[r²SCAN+rVV10] triclinic LiBi3S5 (space group P-1): density = 5.88 g/cm³, energy above competing phases = 32 meV/atom, cohesive energy = 3.35 eV/atom
[HSE06+D3] hexagonal Ga(IO3)3 (space group P6_3): calculated least direct gap = 5.02 eV, density = 5.34 g/cm³, energy above competing phases = -35 meV/atom; vs measured: optical gap = 3.94 eV (at an unstated temperature, by optical measurement)
[r²SCAN] trigonal Fe4CoPd (space group P3m1): shear modulus = 79 GPa, Young's modulus = 207 GPa
[r²SCAN] orthorhombic Sc2GaSi (space group Amm2): energy of formation = -0.79 eV/atom
[r²SCAN] monoclinic TaBP2O9 (space group P2/c): net moment = 0.00 μB/atom
[Boltzmann equation in r²SCAN, with Sn's mass set to 178.5] tetragonal La2Sn2O5S2 (space group I4/mmm), temperature: 300, mass of: Sn, mass: 178.5: mean width of the phonons, as a share of their frequency, at 300 K by the Boltzmann equation in r2SCAN, with one element's mass changed = 12.4 %
[HSE] monoclinic BaWNF5 (space group P2_1) (remark: without LO-TO splitting): top optical phonon = 1056 cm-1
[r²SCAN] tetragonal HfGeO4 (space group I4_1/amd): shear modulus = 96 GPa, Young's modulus = 251 GPa
[r²SCAN] monoclinic Ba2LaAuO6 (space group C2/m): density = 7.39 g/cm³, energy above competing phases = 12 meV/atom, cohesive energy = 5.11 eV/atom
[r²SCAN's bands fitted to HSE06's (with spin-orbit coupling)] perovskite NaSbO3, temperature: 300, bands: hse06, carriers: electrons, doping: 19: band gap of the bands used, in HSE06 with spin-orbit coupling = 3.03 eV
[r²SCAN+rVV10] BiAu2SbTe2 (space group Cc): energy of formation = -0.12 eV/atom
[r²SCAN] orthorhombic Mn5Pt7 (space group Pmmm): shear modulus = 81 GPa, Young's modulus = 211 GPa
[r²SCAN] BaTe3 (space group P-421m): energy of formation = -1.07 eV/atom
[r²SCAN+DMFT at 600 K with no U on the anions, paramagnetic, from the conductivity under 0.5 eV] tetragonal CsNiO2 (space group I-42d), double counting: following, bands: r2scan, kelvin: 600, wavelength: 633 (remark: as a metal, which may be false): plasma energy of the conductivity under 0.5 eV by DMFT = 2.49 eV
[r²SCAN, with independent particles] monoclinic Hf3TiNi4Ge4 (space group Pm): film's extinction coefficient k at 365 nm = 2.26, film's refractive index n at 365 nm = 2.64
[r²SCAN] TiPt8 (space group I4/mmm): net moment = 0.00 μB/atom
[r²SCAN+rVV10] hexagonal HgGa2Si4Se2 (space group P6_3/mmc): net moment = 0.00 μB/atom
[r²SCAN+rVV10] OsPS (space group P21/c): shear modulus = 147 GPa, Young's modulus = 358 GPa
[r²SCAN+U] calcite-type CrBO3: bulk modulus = 214 GPa
[r²SCAN] tetragonal Pa2Se (space group P4/nmm): energy of formation = -0.69 eV/atom
[r²SCAN+rVV10] rhombohedral SiAsH (space group R3m): calculated least direct gap = 3.05 eV
[r²SCAN] monoclinic InGa3N4 (space group Cm): electronic permittivity by r2SCAN = 6.02
[GGA-PBEsol] (10-14) hexagonal Nb4As3Se surface (space group P-6m2): surface energy = 1.88 J/m2
[r²SCAN] Mg2MnAu3Sb3 (space group I-4m2): largest atomic moment = 4.37 μB, magnetisation = 0.00 T, size of the spin polarisation at Fermi level = 0.00 %, lead of parallel spins over the best other order = -23 meV per magnetic atom
[r²SCAN+rVV10] tetragonal Mg2SnTe4 (space group I-4): bulk modulus = 28 GPa
[HSE] Ca3YAlGeTe2O14 (space group C2/m): net moment = 0.00 μB/atom
[r²SCAN] trigonal SrC3Br (space group P-3m1): energy of formation = -0.76 eV/atom
[r²SCAN+rVV10] (001) monoclinic Ga3AsS3 surface (space group Cm): surface energy = 0.72 J/m2
[vdW-DF-cx] HfPo2Te3 (space group Cmcm): density = 7.99 g/cm³, energy above competing phases = 45 meV/atom, states at Fermi level = 0.13 per eV per atom
[HSE] cubic Ni2GeO4 (space group Fd-3m), temperature: 300: share of the heat-carrying phonons' scattering that is by four-phonon collisions at 300 K by the Boltzmann equation in HSE06 = 2.8 %, free path beyond which half of the heat is carried at 300 K by the Boltzmann equation in HSE06 = 178.7 nm
[Boltzmann equation in PET-MAD, on a structure that the potential relaxed and DFT didn't] CaAgP (space group P-62m), temperature: 300: mean lattice thermal conductivity at 300 K by the Boltzmann equation in a learned potential = 2.37 W/(m K), lattice thermal conductivity in its best direction at 300 K by the Boltzmann equation in a learned potential = 2.60 W/(m K), lattice thermal conductivity in its worst direction at 300 K by the Boltzmann equation in a learned potential = 2.25 W/(m K), ratio of the best direction's lattice thermal conductivity to the worst's at 300 K by the Boltzmann equation in a learned potential = 1.15, mean lattice thermal conductivity with one isotope of each element at 300 K by the Boltzmann equation in a learned potential = 2.38 W/(m K), mean width of the phonons, as a share of their frequency, at 300 K by the Boltzmann equation in a learned potential = 2.77 %
[r²SCAN] (100) tetragonal NaPd4Sn4 surface (space group I4/m) (remark: perhaps lowered by a distortion): surface energy = 0.62 J/m2